First-principles data

CaH12O6Br2 [P321], -0.5% uniaxial strain along [0001] by GGA-PBEsol (remark: without LO-TO splitting) => highest zone-center phonon 3513 cm-1
CuMnV$_{2}$Se$_{7}$ [C2, #5] by PET-OMat-S (machine-learned potential) (remark: without LO-TO splitting) => highest zone-center phonon 296 cm-1
ZrS2, sheet by r²SCAN (remark: without LO-TO splitting) => highest zone-center phonon 347 cm-1
Ga$_{2}$TeSe, 2D sheet by LDA (remark: without LO-TO splitting) => highest zone-center phonon 304 cm-1
hexagonal close-packed lithium metal by PET-OMat-S (machine-learned potential) (remark: without LO-TO splitting) => highest zone-center phonon 323 cm-1
Ir2Si [P63/mmc], at 20 GPa by r²SCAN (remark: without LO-TO splitting) => highest zone-center phonon 402 cm-1
α-quartz silicon dioxide, at 3 GPa by GGA-PBEsol (remark: without LO-TO splitting) => highest zone-center phonon 1128 cm-1 [lab value: SiO2 (P3221) at ambient pressure: highest zone-centre phonon 1157 cm⁻¹ (1.5 K, infrared reflectivity fit)]
Na$_{2}$LiF$_{3}$ [P$\bar{3}$m1, #164], +2% biaxial strain in the (0001) plane, other dimensions held by GGA-PBE (remark: without LO-TO splitting) => highest zone-center phonon 458 cm-1
Sr$_{2}$PbHfO$_{6}$ [P4/mmm, #123] by MACE-MPA-0 (machine-learned potential) (remark: without LO-TO splitting) => highest zone-center phonon 714 cm-1
NaNbS$_{2}$ [P6$_{3}$/mmc, #194], -1.5% biaxial strain in the (10-10) plane by PET-OMAD-S (machine-learned potential) (remark: without LO-TO splitting) => highest zone-center phonon 405 cm-1
Ba$_{2}$TiSnO$_{6}$ [Fm$\bar{3}$m, #225] by GGA-PBE (remark: without LO-TO splitting) => highest zone-center phonon 717 cm-1
InGa$_{5}$As$_{6}$ [P3m1, #156] by GFN1-xTB (tight binding) (remark: without LO-TO splitting) => highest zone-center phonon 255 cm-1